formula	space group	case	method	remark	result	lab value
V3FeO6	R3	-	PBEsol	doubtful: it relaxed to a cell whose proportions differ from the given one's by over 8%	energy of mixing from Fe2O3 and V2O3 in the R-3c structure -37.13 meV/atom; Poisson's ratio (Hill average) 0.328; longitudinal speed of sound in a polycrystal 7.681 km/s; transverse speed of sound in a polycrystal 3.890 km/s; elastic Debye temperature 612.3 K	-
tetragonal ScRh2NiB	P4/mmm	-1.5% equibiaxial strain in (110)	TPSS	-	density of states within about 0.2 eV of the Fermi level 0.058 states/eV per atom	-
tetragonal Hf2Ge	I4/mcm	+4.5% [100] uniaxial strain	MS0	-	calculated band gap 0.00 eV	unstrained Hf2Ge (I4/mcm): band gap = 0 eV (metallic, no gap)
HfCu2	I4/mmm	-	LDA	-	calculated band gap 0.00 eV	-
orthorhombic PdAuAgIn	Pmmm	same cell size and shape as PdAuCuIn	PBEsol	-	resistivity at 300 K 5.9 μΩ cm	-
monoclinic Ga3AlPSb3	Cm	+2% equibiaxial strain in (010)	PET-OMat-S (machine-learned potential)	-	lowest optical phonon at the zone centre (negative if imaginary) 48.18 cm⁻¹	-
orthorhombic NbW2VC4	Cmm2	-	r2SCAN	-	density of states within about 0.2 eV of the Fermi level 0.670 states/eV per atom	-
monoclinic Ra2SrCaBr8	C2/m	-	DSH	-	calculated band gap 6.64 eV	-
orthorhombic In4AlP3Sb2	Imm2	-	r2SCAN	-	volume 28.1 Å³/atom	-
hexagonal SrAgSi	P6_3/mmc	-	PBEsol	without LO-TO splitting	highest zone-center phonon 289 cm-1	-
tetragonal YbPt2Si2	I4/mmm	-	N12	-	volume 16.5 Å³/atom	-
CuTlO2	R-3m	-	HSE06	-	lowest optical phonon at the zone centre (negative if imaginary) 109.3 cm⁻¹	-